Computed values

| compound | symmetry | system | theory | remark | result | experimental value |
|---|---|---|---|---|---|---|
| monoclinic CsAg3Se2 | C2/m | - | sX-LDA | - | calculated electronic band gap 0.86 eV | - |
| monoclinic MgZn4Se4Te | Cm | neutral interstitial Li atom, 30-atom cell | r²SCAN | - | maximum host-atom displacement 0.221 Å | - |
| monoclinic MoSn3S4Te4 | Cm | - | HSE06 | - | electronic DOS in a window of about ±0.4 eV centered on the Fermi energy 0.399 states/eV per atom | - |
| monoclinic zinc molybdenum oxide | C2/m | Cl incorporated on the O sublattice (site 3 of 5), 1 in 16 | BEEF-vdW | doubtful: it includes the strain energy of another functional's geometry | substitutional energy 2.41 eV | - |
| rhombohedral TiCuAl2 | R-3m | (11-20) facet, 5.6 Å film | r²SCAN | - | average nearest-neighbour interatomic distance 2.549 Å; film thickness measured between the outermost atomic centers 4.249 Å; minimum interatomic distance 2.439 Å | - |
| ScZrBi | - | (001) film, about 8 Å thick (on the ordered crystal's own axes), with Lu for the outermost Sc | HSE06 | - | calculated electronic band gap 0.00 eV | - |
| monoclinic Zr2NiCu | P21/m | (001) facet, 17.8 Å film | HSE06 | - | calculated electronic band gap 0.00 eV | - |
| orthorhombic Ta2Mo4B3C | Amm2 | - | LDA | doubtful: it includes the strain energy of another functional's geometry | enthalpy of formation -0.30 eV/atom | - |
| trigonal HgGeTe | P3m1 | Ga incorporated on the Hg sublattice, 25% Ga | HSE06 | - | electronic DOS in a window of about ±0.4 eV centered on the Fermi energy 0.287 states/eV per atom | - |
| monoclinic TiCu3O4 | Cm | - | r²SCAN | - | minimum interatomic distance 1.805 Å | - |
| monoclinic FeTeO3F | P21/c | (001) facet, 6.2 Å film | HSE12s | not the ground state | electron affinity χ 3.31 eV | - |
| orthorhombic CoNiGe | Pmc21 | (110) facet, 10.0 Å film | HSE06 | - | calculated electronic band gap 0.00 eV | - |
| α-copper(II) orthovanadate | - | Cr incorporated on the Cu sublattice (4-fold site), 1 in 6 | HSE06 | - | calculated E_gap (HOMO-LUMO) 2.153 eV; net spin magnetic moment per cell 9 Bohr magnetons; largest local magnetic moment (spin contribution) 3.233 Bohr magnetons | - |
| half-Heusler TiPtGe | - | Pb incorporated on the Ge sublattice, 1 in 8 | r²SCAN | - | substitutional energy 1.36 eV | - |
| tetragonal NaAg4Cl5 | I4/mmm | (100) facet, 7.7 Å film | vdW-DF-cx | doubtful: it includes the strain energy of another functional's geometry | surface energy per unit area 0.52 J/m^2 | - |
| tetragonal Zr2Ti2GeSi | P4mm | neutral interstitial Ar atom, 24-atom cell | HSEsol | - | electronic DOS in a window of about ±0.4 eV centered on the Fermi energy 0.532 states/eV per atom | - |
| hexagonal SrAl2As2 | P63/mmc | - | PBEsol | - | enthalpy of formation -0.65 eV/atom | - |
| H2Al2TeSeO10 | C2 | - | SCAN+rVV10 | doubtful | directional harmonic mean hole mass ⟨1/m_h*⟩⁻¹ 3.275 m0 | - |
| rhombohedral Y8SnSb3Te4 | R-3m | neutral Te antisite on the Sb site, 32-atom cell, from the pure elements | HSE06 | doubtful: it includes the strain energy of another functional's geometry | formation energy E_f -0.12 eV | - |
| tetragonal RuSn2 | I4/mcm | - | HISS | - | volume 19.0 A^3/atom | volume 19.37 Å³/atom (diffraction) |
| tetragonal IrInO4 | I41md | (110) facet, 4.6 Å film | PBEsol | - | VBM depth below vacuum 6.35 eV | - |
| LaBrI2 | Cmcm | - | HSE06+D3 | - | volume 38.2 A^3/atom | - |
| hexagonal La2CuZnSi2 | P-6m2 | - | TM | - | electronic DOS in a window of about ±0.4 eV centered on the Fermi energy 0.675 states/eV per atom | - |
| trigonal CsRbPtC2 | P3m1 | (11-20) facet, 8.2 Å film | LDA | doubtful: it includes the strain energy of another functional's geometry | surface energy per unit area 0.38 J/m^2 | - |